hexagonal Na3Sb (P63/mmc) by optB86b-vdW → E_f -0.46 eV per atom [experiment: formation enthalpy = -0.53 eV/atom (298 K, thermochemical tables)]
wolframite-type nickel tungstate by HSEsol → E_f -2.00 eV per atom [experiment: formation enthalpy = -1127 kJ/mol, or -1.947 eV/atom]
CaCl2-type calcium bromide (Pnnm, No. 58) by PBE → E_f -2.05 eV per atom [experiment: formation enthalpy = -682.8 kJ/mol]
calcite-type iron borate by LAK → E_f -2.21 eV per atom
chalcopyrite cadmium germanium arsenide by r²SCAN-L → E_f -0.12 eV per atom [experiment: formation enthalpy = -0.168 eV/atom]
AgGdGe (P6̄2m, No. 189) by PBE → E_f -0.66 eV per atom
NaScSe₂O₆ (Pnma, No. 62) by LAK → E_f -1.90 eV per atom
Au₂Sc (I4/mmm, No. 139) by vdW-DF-cx → E_f -0.86 eV per atom [experiment: formation enthalpy = -250.2 kJ/mol, or -0.8644 eV/atom (high-temperature direct synthesis calorimetry)]
sodium chloride by LDA → E_f -1.98 eV per atom [experiment: formation enthalpy = -411 kJ/mol (298 K, bomb calorimetry)]
Ag7AsS6 (P213) by vdW-DF3-opt2 → E_f -0.08 eV per atom [experiment: formation enthalpy = -201.9 kJ/mol (powder, 298 K, EMF with solid electrolyte)]
orthorhombic perovskite samarium orthoferrite by r²SCAN0 → E_f -3.02 eV per atom [experiment: formation enthalpy = -1367 kJ/mol (compiled experimental thermochemistry)]
NiAs-type PtSn (P63/mmc) by PBE → E_f -0.57 eV per atom [experiment: formation enthalpy = -117 kJ/mol (give or take 0.022, at 298 K, by direct calorimetry)]
rubidium tetrachloroaurate (C2/c, No. 15) by optB88-vdW → E_f -1.15 eV per atom [experiment: formation enthalpy = -614 kJ/mol, or -1.06 eV/atom (isoperibol solution calorimetry)]
indium fluoride (R3̄c, No. 167) by LDA → E_f -2.68 eV per atom [experiment: formation enthalpy = -1189 kJ/mol]
YGG (yttrium gallium garnet) by B3LYP → E_f -2.78 eV per atom
KSb (P2₁/c, No. 14) by r²SCAN0 → E_f -0.62 eV per atom [experiment: formation enthalpy = -0.43 eV/atom (298 K, thermochemical tables)]
NiPr (Cmcm, No. 63) by revPBE+D3 → E_f -0.23 eV per atom [experiment: formation enthalpy = -56.19 kJ/mol (powder, high-temperature direct synthesis calorimetry)]
V5Si3 (I4/mcm) by LAK → E_f -0.56 eV per atom [experiment: formation enthalpy = -110.5 kcal/mol, or -0.599 eV/atom (298 K)]
delta′-LiAl3 (Pm-3m) by SCAN → E_f -0.10 eV per atom
Mn₁₅Si₂₆ (I4̄2d, No. 122) by r2SCAN → E_f -0.24 eV per atom
Pb₂NbO₈Se₂Cl (P2₁, No. 4) by BEEF-vdW → E_f -1.47 eV per atom
Li2TiGeO5 (P4/nmm) by HSEsol → E_f -2.49 eV per atom
NaCl-type calcium telluride by vdW-DF3-opt2 → E_f -1.71 eV per atom [experiment: formation enthalpy = -272.1 kJ/mol]
SnCdNa₂S₄ (C2, No. 5) by rev-vdW-DF2 → E_f -0.82 eV per atom